{"compound": "ordered In0.4Al0.6P", "space_group": "Cmc2_1, No. 36", "method": "HSE06", "computed band gap [eV]": 2.46}
{"compound": "IrNi3Y3", "space_group": "R-3, No. 148", "method": "r²SCAN", "computed band gap [eV]": 0.00}
{"compound": "BeS2Zn", "space_group": "P4_12_12, No. 92", "method": "HSE06", "computed band gap [eV]": 4.57}
{"compound": "BiCsO3", "space_group": "C2/m, No. 12", "system": "treated as non-magnetic", "method": "r2SCAN+rVV10", "computed band gap [eV]": 1.72}
{"compound": "Ag2O4W", "space_group": "Pnnm, No. 58", "method": "HSE06", "computed band gap [eV]": 2.90, "measured": "Ag2O4W (Fd-3m): band gap 3.21 eV (powder, diffuse reflectance)"}
{"compound": "Al2Bi2O3Sr3", "space_group": "R32, No. 155", "method": "r2SCANh", "computed band gap [eV]": 2.27}
{"compound": "Be2GaN4P", "space_group": "Pc, No. 7", "method": "an optimally tuned hybrid with spin-orbit coupling", "computed band gap [eV]": 7.24}
{"compound": "BaH2ILaO", "space_group": "P4/nmm, No. 129", "method": "HSE06", "computed band gap [eV]": 4.03}
{"compound": "AgO6ScSrTe", "space_group": "Pc, No. 7", "method": "HSE06", "computed band gap [eV]": 4.01}
{"compound": "HfS5Y2", "space_group": "C2/m, No. 12", "method": "HSE06", "computed band gap [eV]": 2.33}
{"compound": "Ag2CdS4Si", "space_group": "P2_1, No. 4", "method": "r²SCAN", "computed band gap [eV]": 1.66, "measured": "Ag2CdS4Si (Pmn21): band gap 2.56 eV (powder, diffuse reflectance)"}
{"compound": "CaF10O2Te2", "space_group": "P-1, No. 2", "method": "r2SCAN+rVV10", "computed band gap [eV]": 3.78}